Simulation summary

Nb3P4 (C2/m, No. 12)
functional: r²SCAN+rVV10
total magnetic moment per atom: 0.00 μB/atom

Pb3TiO4 (Pm, No. 6)
functional: r²SCAN+U+rVV10
formation energy: -1.85 eV per atom

ScSnSbS5 (P63mc)
functional: r²SCAN+rVV10
density: 3.89 g/cm^3
energy above the convex hull of competing phases: 209 meV atom⁻¹
E_coh per atom: 4.01 eV per atom
Fermi-level density of states: 0.13 per eV per atom

CaCl2 (Pbcn, No. 60)
functional: DFT-r2SCAN
volume: 27.8 Å^3/atom
experiment: CaCl2 (Pnnm): volume = 28.09 Å³/atom (diffraction)

Ca2Mg2Cd2NiO7 (R-3m, No. 166)
functional: DFT-r2SCAN
formation energy: -2.21 eV per atom

FeCo2Pd2 (I4/mmm, No. 139)
functional: DFT-r2SCAN
volume: 12.9 Å^3/atom

orthorhombic MnFeP (Pnma, No. 62)
functional: DFT-r2SCAN
total magnetic moment per atom: 1.33 μB/atom

In3Ti2N5 (P-3, No. 147)
functional: DFT-r2SCAN
remark: the magnetic order is undecided
maximum local moment m_max: 0.19 Bohr magnetons
μ_0M_s: 0.01 T
absolute value of the spin polarization at E_F: 11 %
energy gain of the FM state over the most stable alternative spin configuration: 0.0 meV per magnetic atom

ScZrFe3Ge (P63mc, No. 186)
functional: DFT-r2SCAN
volume: 15.0 Å^3/atom

NiHf2O5 (P21/c, No. 14)
functional: r²SCAN+U
density: 8.76 g/cm^3
energy above the convex hull of competing phases: 51 meV atom⁻¹

Sc2Be3C3 (P63/mmc, No. 194), (10-12)-oriented surface
functional: DFT-r2SCAN
surface energy σ: 2.20 J m⁻²

AgCu2SbO4 (Cc, No. 9), spin-restricted
functional: r²SCAN+rVV10
volume: 13.7 Å^3/atom

VTe2 (C2/m)
functional: r²SCAN+rVV10
volume: 25.9 Å^3/atom
experiment: volume = 24.47 Å³/atom (diffraction)

NbCo3P2 (I4/mmm, No. 139)
functional: r²SCAN+rVV10
calculated bandgap: 0.00 eV

B3P3N8 (P-1, No. 2), spin-restricted
functional: DFT-HSE06
calculated bandgap: 5.33 eV

YCrMoN4 (Pmc21, No. 26)
functional: DFT-r2SCAN
formation energy: -0.90 eV per atom

Cu3VO5 (P2/m)
functional: r²SCAN+U
remark: the magnetic order is undecided
maximum local moment m_max: 0.96 Bohr magnetons
μ_0M_s: 0.12 T
absolute value of the spin polarization at E_F: 18 %

Cu2ZnFeAl3Te8 (P-421m)
functional: r²SCAN+rVV10
density: 5.28 g/cm^3
energy above the convex hull of competing phases: 37 meV atom⁻¹
E_coh per atom: 3.42 eV per atom

NaMnAlO3 (R3m, No. 160)
functional: r²SCAN+U
volume: 10.4 Å^3/atom

Th4Ir7Cu (R-3m, No. 166), (01-12)-oriented surface
functional: DFT-r2SCAN
surface energy σ: 1.80 J m⁻²

AlBSF4 (Fmmm, No. 69)
functional: r²SCAN+rVV10
formation energy: -2.78 eV per atom

Fe3CrO6 (Ia-3, No. 206)
functional: r²SCAN+U
maximum local moment m_max: 3.96 Bohr magnetons
μ_0M_s: 0.00 T
energy gain of the FM state over the most stable alternative spin configuration: -95 meV per magnetic atom

ordered Sc0.75Ga0.25N (R-3m, No. 166)
functional: DFT-r2SCAN
density: 4.98 g/cm^3
energy above the convex hull of competing phases: 141 meV atom⁻¹
E_coh per atom: 5.92 eV per atom

LiTcO4 (Cmcm, No. 63)
functional: DFT-r2SCAN
density: 3.58 g/cm^3
energy above the convex hull of competing phases: 6 meV atom⁻¹
E_coh per atom: 4.99 eV per atom

KMo4O6 (P4/mbm, No. 127), spin-restricted
functional: DFT-r2SCAN
volume: 12.2 Å^3/atom

Ba2SrWO6 (Fm-3m, No. 225)
functional: AFQMC on cohesion (against r²SCAN)
cohesive energy correction ΔE_coh from AFQMC: -0.01 eV per atom

ordered GeSe0.75S0.25 (P-1, No. 2)
functional: r²SCAN+rVV10
remark: the crystal is unstable
reaction energy ΔE_rxn for decomposition releasing Se(s): 0.40 eV per Se atom

SrPb2SnTeSe3 (Pmmm)
functional: r²SCAN+rVV10
formation energy: -0.95 eV per atom

TiFeAs (Pnma, No. 62)
functional: DFT-r2SCAN
formation energy: -0.67 eV per atom

MgTiO2 (P63/mmc)
functional: r²SCAN+U
calculated bandgap: 1.14 eV

Sr2WO4S (P-1)
functional: DFT-r2SCAN
formation energy: -2.70 eV per atom

Sc2TiMnRh2 (P-3m1, No. 164), double counting: fixed, bands: r2scan, kelvin: 600
functional: r²SCAN+DMFT at 600 K with a fixed double counting
magnetic-ion contribution to the states at the poorer edge of the DMFT gap (0 if there is no gap or a wide band sets it): 0.00 %